RbKAs2F8 (space group C2, no. 5)
functional: r²SCAN
remark: without LO-TO splitting
ω_max(Γ): 650 1/cm

Na2PH (space group I4mm), on the lattice of Na2AsH
functional: GGA-PBEsol
calculated energy gap: 1.1 eV

Si2GeAl (space group Cm, no. 8), in the Si2GeSn lattice
functional: rMS-RPBEl
calculated energy gap: 0.0 eV

AuSn (space group P21/m, no. 11)
functional: r²SCAN
cell volume per atom: 22 Å³/atom
measured: AuSn (P63/mmc): volume 22.35 Å³/atom (diffraction)

Sr2ScSbO6 (space group C2/m, no. 12)
functional: TASK
remark: doubtful
hole eff. mass (directional harmonic avg.): 1.929 m₀

Ta2ZrWC3 (space group R3m, no. 160)
functional: OFR2
remark: doubtful: it includes the strain energy of another functional's geometry
ΔEf: -0.6 eV per atom

LiLuC2O6 (space group R-3), +1.6% uniaxial strain along [0001]
functional: CAM-B3LYP
calculated energy gap: 9.9 eV

Hf2SSe2Te (space group P3m1, no. 156)
functional: r2SCAN+rVV10
near-Fermi-level density of states (DOS, window half-width ≈ 0.2 eV): 0.179 states/eV per atom

Pd4Ni (space group I4/mmm, no. 139), uniaxial strain ∥ [110]: +2%
functional: r²SCAN
total magnetic moment per atom: 0.5 μ_B/atom

ZnBi2ZrO6 (space group R3, no. 146)
functional: GGA-PBEsol
compression modulus: 99 GPa

BaAgGa3 (space group I-4m2, no. 119)
functional: r²SCAN
minimum optical phonon frequency ω_min at the Γ point (imaginary modes negative): 53.78 1/cm

MnCoNiZn (space group F-43m, no. 216)
functional: PET-OMat-S (machine-learned potential)
compression modulus: 159 GPa

V3SnN (space group Pm-3m, no. 221)
functional: PET-OMAD-S (machine-learned potential)
compression modulus: 200 GPa

In3AlAs2Sb2 (space group Cmm2, no. 35), uniaxial strain ∥ [010]: +1%
functional: BEEF-vdW
cell volume per atom: 32 Å³/atom

Ca4O4Br3Cl (space group Cm, no. 8)
functional: r2SCAN+D4
remark: doubtful: it includes the strain energy of another functional's geometry
ΔEf: -2.4 eV per atom

Hf2TiTe6 (space group C2/m, no. 12)
functional: LAK
near-Fermi-level density of states (DOS, window half-width ≈ 0.2 eV): 0.255 states/eV per atom

Zn5S2Te3 (space group Imm2, no. 44)
functional: HSE06
calculated energy gap: 1.7 eV

HfTiWSn (space group P4mm, no. 99)
functional: GGA-PBEsol
near-Fermi-level density of states (DOS, window half-width ≈ 0.2 eV): 0.541 states/eV per atom
average band velocity magnitude at EF: 3.429 10⁵ m/s
VRH shear modulus G: 60.79 GPa
Young's modulus E in the Hill approximation: 161.3 GPa
elastic stiffness constant C11: 214.7 GPa
elastic stiffness constant C12: 136.5 GPa

2H-ZnSe
functional: GGA-PBEsol
cell volume per atom: 22 Å³/atom
measured: volume 22.39 Å³/atom (diffraction)

CuAu-ordered CuInSe2, (001) in-plane biaxial strain of +3%, no out-of-plane cell relaxation
functional: B3LYP
remark: doubtful: the run may have ended in a false, metastable or unconverged electronic or spin state
calculated energy gap: 0.0 eV
measured: unstrained CuInSe2 (I-42d): band gap 1.0 eV

HfTa3Nb2C3 (space group P3m1, no. 156)
functional: LDA
ΔEf: -0.6 eV per atom

In4GaAlN6 (space group P3m1)
functional: PET-OMAD-S+D3(BJ) (machine-learned potential)
VRH shear modulus G: 59.45 GPa
Young's modulus E in the Hill approximation: 157.8 GPa
elastic stiffness constant C11: 230.8 GPa
elastic stiffness constant C12: 112.5 GPa
elastic stiffness constant C13: 100.5 GPa
elastic stiffness constant C33: 283.5 GPa

La2YLuO6 (space group P-6m2, no. 187)
functional: r²SCAN
direction-averaged optical dielectric constant: 3.404
static refractive index n(0) averaged over directions: 1.845
linear birefringence (e-ray index minus o-ray index): 0.231

Sc3SeP2 (space group Immm)
functional: GGA-PBEsol
minimum optical phonon frequency ω_min at the Γ point (imaginary modes negative): 122.3 1/cm